DFT results

GGA-PBEsol run on AlNiRuMn (F-43m), uniaxial strain ∥ [001]: +0.75% finished: electronic density of states near the Fermi level (within about 0.2 eV) = 0.667 states/eV per atom, average Fermi velocity = 1.586 10⁵ m/s, spin polarization around the Fermi energy = 71.73 %, largest on-site spin moment = 3.111 Bohr magnetons, E_strained − E_unstrained = 0.363 meV atom⁻¹, σ (uniaxial, tension positive) = 1.218 GPa
MACE-MPA-0 (machine-learned potential) run on SnRhBaGe2 (I4mm) (remark: without LO-TO splitting) finished: highest-frequency Γ mode without LO–TO splitting = 183 1/cm
GGA-PBEsol run on AlIn2ScN4 (R-3m), under biaxial strain of +3.6% in the (0001) plane finished: lattice constant a = 3.277 Å, lattice parameter c = 30.33 Å, crystallographic density D_x = 6.317 g cm⁻³, average nearest-neighbor distance = 2.245 Å, min. Sc–1NN distance = 2.252 Å, largest Sc–ligand distance in the first coordination shell = 2.252 Å
SevenNet-0 (machine-learned potential) run on Ga2Ir2YMg (P-3m1) finished: heat of formation = -0.65 eV/atom
MACE-MPA-0+D3(BJ) (machine-learned potential) run on ThNa2Br6 (P-31m) (remark: without LO-TO splitting) finished: highest-frequency Γ mode without LO–TO splitting = 192 1/cm
GGA-PBEsol run on AgLa2Y (P4/mmm) finished: crystallographic density D_x = 6.847 g cm⁻³, average nearest-neighbor distance = 3.349 Å, lattice constant a = 5.616 Å, lattice parameter c = 3.649 Å, Ag-site bond length averaged over the 14 nearest neighbours = 3.569 Å
GGA-PBEsol run on NiTiSi (P4/nmm) finished: C33 = 349.3 GPa, C44 = 89.22 GPa, Drude plasma energy ħω_p averaged over directions = 2.366 eV, unscreened plasma energy in the basal plane = 2.344 eV, Drude plasma frequency for light polarized along c = 2.408 eV, ρ × λ (directional average) = 22.29 10⁻¹⁶ Ω m²
HSE06+D3 run on copper(I) dicyanamide (CuC2N3) (Cmcm), under biaxial strain of -1% in the (001) plane (remark: without LO-TO splitting) finished: highest-frequency Γ mode without LO–TO splitting = 2496 1/cm; vs expt.: unstrained CuC2N3 (Cmcm): highest zone-centre phonon = 2294 cm⁻¹ (powder, Raman and infrared spectroscopy)
r²SCAN+rVV10 run on NiPTe (P3m1) finished: average volume per atom = 18.1 A^3/atom
SCAN run on RhAgS2 (R-3m) finished: heat of formation = -0.48 eV/atom
mBJ run on Na2Li4PSb (Pmm2) finished: theoretical E_gap = 1.38 eV
r²SCAN+SOC run on W3V2Ta (Amm2) finished: heat of formation = -0.04 eV/atom